Calculated properties

## ordered Ge$_{0.5}$Sn$_{0.5}$SSe, 2D form
HSE results
calculated lowest direct bandgap: 1.107 eV

## FeTeS (P2$_{1}$/c), +1% [010] uniaxial strain
GGA-PBE results
volume per atom: 17.4 Å³ per atom

## zinc-blende copper monobromide, +3% (001) biaxial strain
GGA-PBEsol results
calculated lowest direct bandgap: 0.368 eV
experimental value: unstrained CuBr (γ, cubic, F-43m): band gap 3.08 eV (direct, at low temperature)

## VHI (P6$_{3}$/mmc), at 4 gigapascals
DFT-LDA results
near-Fermi-level density of states (DOS, window half-width ≈ 0.2 eV): 1.109 states/eV per atom
near-E$_{F}$ spin polarization: 99.98 %
maximum atom-resolved spin moment: 2.508 μ_B

## germanium monophosphide, 2D form, isotropic in-plane strain of +0.75%
PET-OMAD-S (machine-learned potential) results
strain energy: 0.870 meV/atom
average in-plane stress (tensile positive): 0.622 N/m

## RuZrSi (P$\bar{6}$2m), under +4.5% shear between [1$\bar{1}$00] and [11$\bar{2}$0]
GGA-PBE results
calculated electronic band gap: 0.00 eV
experimental value: unstrained RuZrSi (Fe2P type, P-62m): band gap 0 eV (a metal, no gap)

## ordered WS$_{0.25}$Te$_{1.75}$ (Pm)
rev-vdW-DF2 results
electron band mass: 0.51 m₀

## Pd$_{4}$LaGd (F$\bar{4}$3m)
GGA-PBEsol results
calculated electronic band gap: 0.00 eV

## Ge$_{2}$Au$_{2}$Te$_{5}$ (P$\bar{3}$m1)
rVV10 results
volume per atom: 27.2 Å³ per atom

## rhenium selenide sulfide (P$\bar{6}$m2)
GGA-PBE results
near-Fermi-level density of states (DOS, window half-width ≈ 0.4 eV): 0.719 states/eV per atom

## Ni$_{4}$Lu$_{3}$YSb$_{4}$ (P$\bar{4}$3m), at 12 gigapascals
GGA-PBEsol results
remark: doubtful: the gap is so narrow that the bands may be inverted
electron band mass: 0.67 m₀

## Li$_{2}$InF$_{3}$ (Immm), at 4.5 gigapascals
GGA-PBEsol results
lattice parameter a: 2.863 Å
unit-cell parameter b: 4.822 Å
unit cell dimension c: 9.891 Å
crystallographic density D$_{x}$: 4.516 g/cm3
average nearest-neighbor distance: 1.972 Å

## HgSbSe2 (R-3m)
r²SCAN results
remark: doubtful: it includes the strain energy of another functional's geometry
ΔH$_{f}$: -0.14 eV/atom

## TaNbO4 (Cmmm), at 3 GPa
GGA-PBEsol results
volume per atom: 11.5 Å³ per atom

## ordered Ta$_{0.5}$Nb$_{0.5}$N (Fdd2)
GGA-PBEsol results
volume per atom: 10.4 Å³ per atom

## HfY$_{2}$GeO$_{7}$ (Cm)
GGA-PBE results
electron band mass: 0.50 m₀

## Al$_{5}$Mo (P6$_{3}$22)
GGA-PBE results
volume per atom: 15.5 Å³ per atom
experimental value: volume 15.43 Å³/atom (diffraction)

## ordered Hf$_{0.4}$Ti$_{0.6}$N (R$\bar{3}$m), +2% (0001) biaxial strain
TPSS results
near-Fermi-level density of states (DOS, window half-width ≈ 0.2 eV): 0.402 states/eV per atom

## ordered Ta$_{0.5}$Nb$_{0.5}$P (P$\bar{6}$m2)
PET-OMat-S (machine-learned potential) results
elastic stiffness constant C$_{44}$: 184.1 GPa
VRH Poisson's ratio: 0.242
longitudinal sound velocity v$_{l}$ (polycrystalline): 6.384 km s⁻¹
isotropic aggregate V$_{S}$: 3.726 km s⁻¹
θ$_{D}$^el: 487.5 K

## AlGa$_{2}$As$_{3}$ (P3m1), in the In$_{2}$AlAs$_{3}$ lattice
DFT-LDA results
calculated electronic band gap: 0.00 eV

## AgCuO4 (Amm2)
GGA-PBE results
ΔH$_{f}$: 0.19 eV/atom

## Co$_{5}$IrW$_{2}$ (Amm2)
r²SCAN results
near-Fermi-level density of states (DOS, window half-width ≈ 0.2 eV): 0.528 states/eV per atom
near-E$_{F}$ spin polarization: 14.71 %
maximum atom-resolved spin moment: 1.089 μ_B

## Ga$_{3}$In$_{2}$NAs$_{4}$ (R3m)
PET-MAD-S 1.6 (machine-learned potential) results
lowest optical phonon frequency at Γ (imaginary shown as negative): 37.94 1/cm

## Ga2AlP3 (I-4m2), -1.6% biaxial strain in the (001) plane
GFN1-xTB (tight binding) results
volume per atom: 21.7 Å³ per atom

## ordered AlSe$_{0.25}$S$_{0.75}$ (P$\bar{6}$m2)
PET-OMat-S+D3(BJ) (machine-learned potential) results
ΔH$_{f}$: -0.84 eV/atom

## B2 AuLu, +3% (001) biaxial strain
WC results
remark: doubtful
strain energy: 9.171 meV/atom

## zinc-blende gallium bismide
r²SCAN+D4 results
VRH Poisson's ratio: 0.275
longitudinal sound velocity v$_{l}$ (polycrystalline): 3.205 km s⁻¹
isotropic aggregate V$_{S}$: 1.787 km s⁻¹
θ$_{D}$^el: 187.3 K

## MoTaS$_{2}$Se$_{2}$ (P3m1), +3% (0001) biaxial strain
rev-vdW-DF2 results
volume per atom: 21.1 Å³ per atom

## Ga2BP2Sb (P3m1)
GGA-PBE results
crystallographic density D$_{x}$: 4.531 g/cm3
average nearest-neighbor distance: 2.315 Å
lattice parameter a: 3.831 Å
unit cell dimension c: 9.628 Å
mean B-site bond distance (CN = 4): 2.281 Å

## AlInO$_{3}$ (P6$_{3}$/mmc), -1% [0001] uniaxial strain
PET-OMat-S (machine-learned potential) results
volume per atom: 11.2 Å³ per atom

## antifluorite dimagnesium stannide (Fm$\bar{3}$m)
r²SCAN results
lowest optical phonon frequency at Γ (imaginary shown as negative): 193.5 1/cm

## double perovskite Ba$_{2}$MgTeO$_{6}$
MACE-MPA-0 (machine-learned potential) results
longitudinal sound velocity v$_{l}$ (polycrystalline): 5.511 km s⁻¹
isotropic aggregate V$_{S}$: 3.183 km s⁻¹
θ$_{D}$^el: 436.2 K